Calculated properties

ordered CdPbSb0.5P0.5As (P1) was studied in DFT-HSE06, where its calculated band-gap energy equals 0.00 eV. ordered AgAl0.75Ga0.25Te2 (Cm) ([001] axis strained uniaxially by -4.5%) was studied in DFT-HSE06 (remark: doubtful), where its calculated band-gap energy equals 0.31 eV. Within DFT-PBEsol, the Ti-Ta-Co-Ir compound TiTaCo4Ir2 (Pmm2) is found to have a calculated band-gap energy of 0.00 eV. Within MN15, wurtzite GaAs (P6_3mc) (biaxially strained by +1.5% in the (11-20) plane) is found to have a calculated band-gap energy of 2.35 eV. As measured, unstrained GaAs (F-43m) has a band gap of 1.43 eV (bulk). Within r2SCAN+D3(BJ), SnZrSe2Te2 (Cm) (-3.6% (100) biaxial strain, out-of-plane dimension fixed) is found to have a calculated band-gap energy of 0.00 eV. Within DFT-HSE06, stannite Cu2ZnGeTe4 ([001], [100] shear strain component = +1.12%) is found to have a calculated band-gap energy of 0.37 eV. Within DFT (LDA), silver aluminum selenide (AgAlSe2) (P3m1) is found to have a calculated band-gap energy of 0.71 eV. In the lab, AgAlSe2 (I-42d) shows a band gap of 2.5 eV. Within DFT-HSE06, tin selenide (SnSe2) (P-3m1) (same cell size and shape as SnS2) is found to have a calculated band-gap energy of 0.98 eV. Experiment gives unstrained SnSe2 (P-3m1) a band gap of 1.0 eV. Within DFT-PBEsol, ordered PtGe0.5Si0.5 (P4/nmm) (same cell size and shape as Ni2GeSi) is found to have a calculated band-gap energy of 0.00 eV. yttrium cobalt nickel silicide (Y2CoNi4Si3) (P-4m2) was studied in DFT-PBEsol, where its calculated band-gap energy equals 0.00 eV. the Ru-Ni-Pt-Al compound RuNiPtAl (F-43m) was studied in WC, where its calculated band-gap energy equals 0.00 eV. Within DFT-HSE06, LaLu5IrSe2 (Amm2) (on the lattice of LaLu5IrTe2) is found to have a calculated band-gap energy of 0.00 eV. ordered Zn0.2Cd0.8Se (I-4) was studied in evGW0@r2SCAN, where its calculated band-gap energy equals 1.73 eV. Within DFT-r2SCAN, UCoGe (P63/mmc) is found to have a calculated band-gap energy of 0.00 eV. When UCoGe (Pnma) is measured, the band gap is 0 eV (a metal, no gap). Within ωB97X, PdGeS3 (C2/m) is found to have a calculated band-gap energy of 7.09 eV. Cs2SnH5F (I4mm) was studied in DFT-HSE06, where its calculated band-gap energy equals 3.22 eV. Within DFT-HSE06, calcium lanthanum iridium arsenide (CaLaIr4As4) (P4/mmm) (+4.5% (001) biaxial strain, out-of-plane dimension fixed) is found to have a calculated band-gap energy of 0.00 eV. Si5C3 (P-4m2) (at 1.5 GPa) was studied in DFT-HSE06, where its calculated band-gap energy equals 0.00 eV. Within DD-RSH-CAM, rubidium magnesium sodium telluride (RbMgNaTe2) (I-4m2) is found to have a calculated band-gap energy of 3.01 eV. PtSSe (P6_3mc) (same cell size and shape as HfSSe) was studied in DFT-HSE06, where its calculated band-gap energy equals 1.54 eV. Cr2TaMoC4 (Pmm2) (+1.5% uniaxial strain along [010]) was studied in DFT-PBEsol, where its calculated band-gap energy equals 0.00 eV. ordered Mg0.4Zn0.6Se0.6Te0.4 (Cm) was studied in rSCAN, where its calculated band-gap energy equals 1.91 eV. C (C2/m) (+1% uniaxial strain along [100]) was studied in SCC-DFTB (tight binding), where its calculated band-gap energy equals 6.70 eV. As measured, unstrained C (diamond, Fd-3m) has a band gap of 5.5 eV (298 K). sodium zinc tin chloride (Na2ZnSnCl6) (R3) (same cell size and shape as Na2CdSnCl6) was studied in DD-r2SCANH, where its calculated band-gap energy equals 4.73 eV.